First-principles data

When α-beryllium oxide is calculated with LDA, the bulk modulus is 232 GPa. In the lab, it shows a bulk modulus of 220 GPa.
When Ag (silver) is calculated with rVV10, the volume is 18.1 Å³/atom. Experiment gives it a volume of 16.87 Å³/atom (diffraction).
When Ni3V2O8 in Cmce is calculated with B3LYP, the energy of formation is -2.12 eV/atom.
When LuNiSi$_{3}$ in Cmmm is calculated with r2SCAN, the volume is 15.7 Å³/atom.
When LiSrAl3N4 in P-1 is calculated with r²SCANh, the lattice constant a is 5.825 Å, the lattice constant b is 7.457 Å, the lattice constant c is 9.896 Å, the cell angle α is 83.63 degrees, the cell angle β is 76.83 degrees and the cell angle γ is 79.59 degrees.
When DyNiSb in F-43m (on the r2SCAN structure) is calculated with CAM-B3LYP (remark: 4f levels left out), the calculated band gap is 2.52 eV. Measurements on it find a band gap of 0.13 eV (quoted experiment).
When Ruddlesden-Popper strontium orthotitanate is calculated with optB86b-vdW, the energy of formation is -3.29 eV/atom. Experiment gives it a formation enthalpy of -2287.4 kJ/mol (298 K).
We ran vdW-DF-cx on hcp thulium and found that its bulk modulus is 49 GPa. Experimentally, it has a bulk modulus of 44.4 GPa (300 K).
We ran DD-r²SCANH with spin-orbit coupling on wittichenite (BiCu$_{3}$S$_{3}$) (on the r2SCAN structure) and found that its calculated least direct gap is 1.28 eV. Experiment gives BiCu3S3 (P212121) a smallest direct gap of 1.18 eV (film, 80 K, optical absorption onset).
We ran LAK, Reuss's bound, as under hydrostatic pressure on NbSe$_{3}$ (niobium triselenide) in P2$_{1}$/m and found that its bulk modulus is 28 GPa.
We ran vdW-DF-cx on MnAl2O4 spinel in Fd-3m and found that its bulk modulus is 189 GPa. Experimentally, it has a bulk modulus of 200 GPa (single crystal, Brillouin scattering).
We ran PBE+D3 on CaNb$_{2}$O$_{6}$ (calcium metaniobate) in Pbcn and found that its electronic permittivity is 4.69.
When hcp chromium monohydride is calculated with optB88-vdW, the lattice constant a is 2.671 Å and the lattice constant c is 4.344 Å. Experimentally, it has a = 2.719, c = 4.433 Å (powder, 8 K, neutron diffraction).
When Hf$_{3}$Ge$_{2}$ in P4/mbm is calculated with PBE0, the energy of formation is -0.78 eV/atom.
We ran HSE06 on gadolinium orthoferrite (GdFeO₃) and found that its calculated band gap is 3.64 eV. As measured, it has a band gap of 2.21 eV (powder, UV-vis absorption).
When rhombohedral BiFeO3 in R3c is calculated with optB88-vdW, Reuss's bound, as under hydrostatic pressure, the bulk modulus is 105 GPa. In experiments on it, the bulk modulus is 100 GPa (powder, synchrotron XRD in a diamond anvil cell at room temperature).